Calculated properties

barium molybdenum selenide (BaMo3Se3) (space group P6_3/m, no. 176); PET-MAD-S 1.6 (machine-learned potential); average volume per atom 22.9 Å^3/atom
Bi4HfNbSi4Zr2 (space group I4mm, no. 107); PET-OMAD-S (machine-learned potential); formation energy from the elements -0.43 eV atom⁻¹
Sc3Ga intermetallic (space group Pm-3m, no. 221), (111) face, 10.0 Å thin film; HSE12s (remark: doubtful: it includes the strain energy of another functional's geometry); surface formation energy 1.16 J/m^2
ordered NaCl0.8Br0.2 (space group C2/m, no. 12); PBEsol; frequency of the lowest Γ-point optical mode (negative values denote imaginary frequencies) 67.55 cm^-1
Ba2CoLa2O12Te2 (space group R-3, no. 148), point defect V(O)^× (next to 1 Te), 38-atom simulation cell; HSE06; calculated max. energy gap near E_F 2.914 eV; calculated E_gap (HOMO-LUMO) 2.914 eV; M_tot per cell 6 μB; max. atomic spin moment m_s 2.698 μB
scandium carbide (Sc2C) (space group P-3m1, no. 164), (10-10) face, 5.7 Å thin film; PBEsol; work function 2.71 eV
SbSe3Si (space group R-3, no. 148), 2D form, 1-layer-thick film; r²SCAN+D3(BJ)-ATM+SOC; harmonic average of the effective mass of holes over crystal directions 0.679 m₀
Sc2SeS (space group P63/mmc), (11-20) surface, 9.2 Å film; PBEsol; surface formation energy 1.20 J/m^2
As5BGa4 (space group R3m, no. 160), point defect V(Ga)^× (site 1 of 4), 40-atom simulation cell; PBEsol; calculated E_gap (HOMO-LUMO) 0.000 eV
MgTa2O6 (space group P42/mnm), Mo substituting for Mg, 1 in 4; HSE06; calculated max. energy gap near E_F 2.140 eV; calculated E_gap (HOMO-LUMO) 0.815 eV; M_tot per cell 2 μB [experiment: undoped MgTa2O6 (P42/mnm): band gap 4.28 eV (absorption edge in optical transmission)]
Ca2PtPd3Si4 (space group P-4m2); r2SCAN; lattice parameter a 4.150 Å; cell parameter along the c axis 10.10 Å
rubidium lithium chromium bromide (Rb2LiCrBr6) (space group P-3m1, no. 164); r2SCAN; magnetic moment 0.30 μB per atom